DFT results

Within WC, a (11-20)-oriented Al$_{3}$SbAs$_{2}$ surface [P3m1] (6.3 Å film) is found to have a VBM depth below vacuum of 5.04 eV.
Within r2SCAN meta-GGA, I at the Br position in a sheet of Ge$_{2}$PBr (1 in 8) (remark: doubtful) is found to have a VBM depth below vacuum of 5.45 eV.
The (001) surface of MgO (magnesia) (6.3 Å film) was studied in DFT-LDA, where its VBM depth below vacuum equals 5.39 eV. Experimentally, MgO (Fm-3m) has an ionisation energy of 9.1 eV (UPS).
a (110)-oriented chalcopyrite-type zinc tin diphosphide surface (6.0 Å film) was studied in rev-vdW-DF2, where its VBM depth below vacuum equals 5.32 eV. Experimentally, ZnSnP2 (I-42d) has an ionisation energy of 5.2 eV.
Within DFT (PBE), the (11-20) surface of wurtzite InN [P63mc] (7.2 Å film) is found to have a VBM depth below vacuum of 5.36 eV.
A sheet of InS [C2/m] (3 layers) was studied in r2SCAN+D4, where its VBM depth below vacuum equals 6.03 eV.
Within DFT (PBEsol), a (10-10)-oriented wurtzite magnesium telluride surface [P6$_{3}$mc] (11.9 Å film) is found to have a VBM depth below vacuum of 5.88 eV.
Within rev-vdW-DF2, a free-standing 2D crystal of CdCl$_{2}$ (cadmium(II) chloride) [R-3m] (2 layers) is found to have a VBM depth below vacuum of 8.12 eV.
a (100)-oriented Sr$_{2}$HfSnO$_{6}$ surface [I4/m] (5.7 Å film) was studied in DFT (PBE), where its VBM depth below vacuum equals 5.43 eV.
Within r2SCAN meta-GGA, the (001) surface of rutile CrO2 [P42/mnm] (7.2 Å film) is found to have a VBM depth below vacuum of 6.45 eV.
A free-standing 2D crystal of Ga$_{2}$TeSe [P-3m1] (3 layers) was studied in PBE+D3(BJ) (remark: doubtful), where its VBM depth below vacuum equals 4.83 eV.
Within r2SCAN+D3(BJ), a sheet of BiSbSTe2 [R3m] (1 layer) (remark: doubtful) is found to have a VBM depth below vacuum of 5.26 eV.
Within HSE06@PBE, a sheet of tetragonal BiOCl [P4/nmm] (2 layers) is found to have a VBM depth below vacuum of 8.21 eV.
Within SCAN, a (11-20)-oriented CuPt-ordered Ga$_{2}$PAs surface (8.0 Å film) is found to have a VBM depth below vacuum of 5.41 eV.
Within PBE+D3(BJ), a free-standing 2D crystal of GeS$_{2}$ (germanium(IV) sulfide) [P4$_{2}$/nmc] (3 layers) is found to have a VBM depth below vacuum of 5.64 eV.
The (11-20) surface of CdZn2Te3 [P3m1] (8.9 Å film) was studied in DFT (PBE), where its VBM depth below vacuum equals 5.27 eV.
a (11-20)-oriented Al$_{2}$PAs surface [P3m1] (7.9 Å film) was studied in DFT (PBE), where its VBM depth below vacuum equals 5.66 eV.
Within DFT (PBE), a free-standing 2D crystal of Sn$_{2}$GeSe$_{6}$ [P-31m] (1 layer) is found to have a VBM depth below vacuum of 5.82 eV.
The (110) surface of zinc-blende InSb [F-43m] (11.7 Å film) was studied in DFT (PBE), where its VBM depth below vacuum equals 4.53 eV. As measured, it has an ionisation energy of 4.77 eV (single crystal, (110) face, photoelectric threshold).
Within r2SCAN meta-GGA, a free-standing 2D crystal of MoSeTe (remark: doubtful) is found to have a VBM depth below vacuum of 4.95 eV.
Within rev-vdW-DF2, a free-standing 2D crystal of 3R-tungsten disulphide [R3m] (1 layer) is found to have a VBM depth below vacuum of 5.85 eV. Experimentally, WS2 (R3m) has an ionisation energy of 5.74 eV (film, 1 layer).
Within DFT (PBE), a (0001)-oriented 4H-germanium surface [P6$_{3}$/mmc] (6.7 Å film, hydrogen-capped) is found to have a VBM depth below vacuum of 4.67 eV.
A (001)-oriented film of AlN (aluminium nitride) (about 8 Å thick) was studied in revPBE, where its VBM depth below vacuum equals 4.76 eV.
Within r2SCAN meta-GGA, the (010) surface of Ga2Al3P5 [Cm] (7.7 Å film) is found to have a VBM depth below vacuum of 5.87 eV.
Within PBE+D3(BJ), a free-standing 2D crystal of ZrSnS$_{4}$ [P2/m] (2 layers) is found to have a VBM depth below vacuum of 6.55 eV.
a (010)-oriented Ga$_{2}$AlAs$_{3}$ surface [Cm] (6.0 Å film) was studied in DFT (PBEsol), where its VBM depth below vacuum equals 5.10 eV.
Within DFT-LDA, a (110)-oriented xenotime-type scandium orthoarsenate surface (7.2 Å film) is found to have a VBM depth below vacuum of 7.95 eV.
Within DFT (PBE), the (11-20) surface of HfSiC2 [R3m] (6.6 Å film) is found to have a VBM depth below vacuum of 3.78 eV.
Within r2SCAN+D3(BJ)-ATM, a free-standing 2D crystal of WSSe [Pm] (1 layer) (remark: doubtful) is found to have a VBM depth below vacuum of 5.28 eV.
A free-standing 2D crystal of hexagonal gallium(II) telluride (4 layers) was studied in DFT-LDA, where its VBM depth below vacuum equals 4.82 eV. As measured, GaTe (C2/m) has an ionisation energy of 4.95 eV.
a (11-20)-oriented SnSiGe$_{2}$ surface [R3m] (6.2 Å film, hydrogen-capped) was studied in DFT (PBEsol), where its VBM depth below vacuum equals 4.68 eV.
a (110)-oriented cubic boron nitride surface (7.7 Å film) was studied in DFT (PBE), where its VBM depth below vacuum equals 6.57 eV.